Calculations on Zr₂CSi in No. 166 with DFT-PBE yield a calculated band gap E_g of 0.00 eV.

Calculations on SnSiC₂ in No. 156 (-1.5% biaxial strain parallel to (0001)) with PBEsol0 yield a calculated band gap E_g of 3.15 eV.

Calculations on GeSi₃ in No. 42 with PBE0 yield a calculated band gap E_g of 1.31 eV.

With PBE0, we obtain for AlB₃N₄ in No. 187 a calculated band gap E_g of 4.46 eV.

With hybrid DFT (HSE06), we obtain for HfZr3O8 in Cm a calculated band gap E_g of 6.16 eV.

With GW (G0W0 from LDA), we obtain for cubic perovskite strontium stannate a calculated band gap E_g of 3.22 eV. In the lab, SrSnO3 (Pnma) shows a band gap of 4.16 eV.

With DFT-PBE, we obtain for Ti₄N₄SO in No. 8 a calculated band gap E_g of 1.77 eV.

With HSE03, we obtain for a sheet of SnZrS2Se2 a calculated band gap E_g of 0.24 eV.

With DFT-PBE, we obtain for SnPd₃ in No. 187 (+2.4% biaxial strain parallel to (0001)) a calculated band gap E_g of 0.00 eV.

Calculations on CdI2-type cobalt bromide with DFT-PBE yield a calculated band gap E_g of 0.28 eV. Measurements on CoBr2 (P-3m1) find a band gap of 3.0 eV (film, 1 layer, scanning tunnelling spectroscopy).

With DFT (r2SCAN), we obtain for MgSiP₂ (magnesium silicon phosphide) in No. 33 a calculated band gap E_g of 2.10 eV. Measurements on MgSiP2 (I-42d) find a band gap of 2.2 eV.

With HSE06@PBE, we obtain for rutile tin dioxide (+1.5% [100]/[001] shear strain) a calculated band gap E_g of 2.38 eV. Experiment gives unstrained SnO2 (P42/mnm) a band gap of 3.47 eV (298 K).

With HSE06@PBE, we obtain for CdHg₂Te₃ in No. 5 (+2.4% biaxial strain parallel to (001)) a calculated band gap E_g of 1.24 eV.

With PBE+D3(BJ), we obtain for NbMoSe3S in P3m1 (+3% biaxial strain in the (0001) plane) a calculated band gap E_g of 0.00 eV.

With MS2, we obtain for In₄PAs₃ in No. 215 (+1.6% axial strain along [111] at fixed cross-section) (remark: doubtful: the gap is so narrow that the bands may be crossed or inverted) a calculated band gap E_g of 0.11 eV.

Calculations on ZrHfGe₄Si₂O₁₆ in No. 12 (-2.25% (001) biaxial strain, out-of-plane dimension fixed) with HSE06@PBE yield a calculated band gap E_g of 3.90 eV.

Calculations on AlNbO₄ (aluminum niobate) in No. 30 with DFT-PBE yield a calculated band gap E_g of 3.12 eV.

With revTPSS, we obtain for NbSeS in No. 164 (constrained to the MoSeS lattice) a calculated band gap E_g of 0.00 eV.

With DFT-PBE, we obtain for K2CuBiBr6 in Fm-3m a calculated band gap E_g of 0.60 eV.

With GW (G0W0 from PBEsol), we obtain for antiperovskite Na₃OCl (+1% biaxial strain parallel to (111)) a calculated band gap E_g of 4.04 eV.

Calculations on SnPbO₂ in No. 99 (uniaxial strain ∥ [001]: -2%) with PBE+D3(BJ) yield a calculated band gap E_g of 0.56 eV.

With DFT-PBE, we obtain for PbB2GeO6 in R-3 (+3% biaxial strain in the (0001) plane, other dimensions held) a calculated band gap E_g of 2.95 eV.

Calculations on Ru₂CaSrO₆ in No. 123 (at 12 gigapascals) with HSE03 yield a calculated band gap E_g of 0.00 eV.

With hybrid DFT (HSE06), we obtain for cubic indium nitride a calculated band gap E_g of 0.38 eV. Experimentally, it has a band gap of 0.61 eV (zincblende, direct).

Calculations on Al₂PAs in No. 160 (constrained to the Ga₂PAs lattice) with DFT-PBE yield a calculated band gap E_g of 1.37 eV.

With HSE06@PBE, we obtain for W₃S₅Se in No. 8 (+3% biaxial strain parallel to (001)) a calculated band gap E_g of 1.04 eV.

With HSE06@PBE, we obtain for a freestanding sheet of BiSbBr₆ a calculated band gap E_g of 3.32 eV.

With DFT-PBE, we obtain for AlNaHg₂As₂ in No. 72 a calculated band gap E_g of 0.00 eV.

With GW (G0W0 from PBEsol), we obtain for ZnMg₃O₄ in No. 221 a calculated band gap E_g of 4.23 eV.

With DFT (r2SCAN), we obtain for GaPtOsMn in No. 216 (remark: not the ground state) a calculated band gap E_g of 0.00 eV.

With HSE06@PBE, we obtain for InPS4 in I-4 (+3% uniaxial strain along [100], other dimensions held) a calculated band gap E_g of 3.30 eV. Measurements on unstrained InPS4 (I-4) find a band gap of 3.44 eV.

With DFT-PBE, we obtain for ZrFePd in Imma a calculated band gap E_g of 0.00 eV.